Simulation summary

compound  symmetry  system  functional  remark  electron affinity χ [eV]  expt.
Si3N4  -  (0001) film, about 7 Å thick, with P for the outermost N  PBE  -  4.32  -
Al4PBi2Sb  P3m1  (11-20) surface, 6.5 Å film  PBE  -  4.39  -
ordered Ge₀.₅Si₀.₅O₂(100) surface  C2/m, No. 12  t_film = 13.1 Å  HSE06@PBE  -  5.69  -
ZnSe  -  (10-10) film, about 10 Å thick  LDA  -  4.32  -
ZnO  P42/mnm  (100) surface, 5.5 Å film  HSE06@PBE  -  3.59  ZnO (wurtzite, P63mc): electron affinity = 4.35 eV
rock-salt ScN(001) surface  Fm-3m, No. 225  t_film = 8.9 Å  r2SCAN  -  3.24  -
TiVO4  I-4m2  (100) surface, 7.5 Å film  r2SCAN  -  4.77  -
cubic SrF₂(111) surface  -  t_film = 10.2 Å  HSE06@PBE  -  1.16  -
hexagonal InN(11-20) surface  -  t_film = 9.0 Å  HSEsol  -  4.93  InN (P63mc): electron affinity = 5.8 eV
Ga₂AlPAs₂(100) surface  I-4m2, No. 119  t_film = 4.0 Å  HSE06@PBE  -  3.42  -
ordered Sn₀.₂₅Si₀.₂₅Ge₀.₅(11-20) surface  P3m1, No. 156  slab thickness 4.1 Å, H-passivated  PBE  -  2.88  -
AuGaTe2  P3m1  (11-20) surface, 8.8 Å film  PBE+D3(BJ)  -  4.17  -
Ga3As2Sb  I-4m2  (100) surface, 10.3 Å film  PBE+D3(BJ)  -  4.07  -
ordered Cd₀.₂Zn₀.₈S(11-20) surface  R3m, No. 160  t_film = 3.8 Å  r2SCAN  -  3.26  -
MgCd2S3  Pmn21  (100) surface, 8.2 Å film  HSE06@PBE  -  3.76  -
GaAl2Sb3  Imm2  (010) surface, 13.0 Å film  r2SCAN  -  4.11  -
LiNbO3-type LiTaO₃(11-20) surface  -  t_film = 10.3 Å  PBEsol  -  3.42  -
Ge₅Si(11-20) surface  P3m1, No. 156  slab thickness 4.0 Å, H-passivated  LDA  -  3.21  -
Si2N2O  Cmc21  (010) surface, 5.5 Å film  PBE  -  3.76  -
Mg5Se2Te3  C2/m  (100) surface, 18.3 Å film  PBEsol  -  4.09  -
ordered Mg₀.₇₅Zn₀.₂₅O(110) surface  P4/mmm, No. 123  t_film = 8.5 Å  PBE  -  2.55  -
zinc-blende CdSe(110) surface  -  t_film = 6.6 Å  revPBE  -  4.04  CdSe (P63mc): electron affinity = 4.95 eV (approximate value)
BaAg2S2  P-3m1  (11-20) surface, 6.5 Å film  PBEsol  -  2.79  -
WS₂  P6₃/mmc, No. 194  two-dimensional (2D) nanosheet, 1-layer  optB88-vdW  -  4.14  WS2 (R3m): electron affinity = 3.62 eV (film, 1 layer, inverse photoemission with UPS)
ordered In₀.₅Ga₀.₅Sb(11-20) surface  P3m1, No. 156  t_film = 8.9 Å  RPBE  -  3.67  -
Mg₂SnSiN₄(100) surface  I-4, No. 82  t_film = 4.7 Å  PBE  -  3.68  -
Mo₃Se₅S  -  two-dimensional (2D) nanosheet  PBE  doubtful  4.03  -
low quartz (SiO₂)  -  (0001) facet, t_film = 7.4 Å  PBE+D3(BJ)  -  4.46  SiO2 (amorphous): electron affinity = 0.9 eV (300 K, approximate)
CdMgSSe(11-20) surface  R3m, No. 160  t_film = 8.3 Å  PBEsol  -  3.97  -
Mg₃H₂Cl₄  -  (100)-oriented film, thickness t ≈ 7 Å (ordered-cell indices)  HSE06@PBE  -  2.60  -
WSSe  P-3m1  sheet, 1 layer  rSCAN  doubtful  4.10  -
WTe2  -  sheet  r2SCAN  -  3.75  -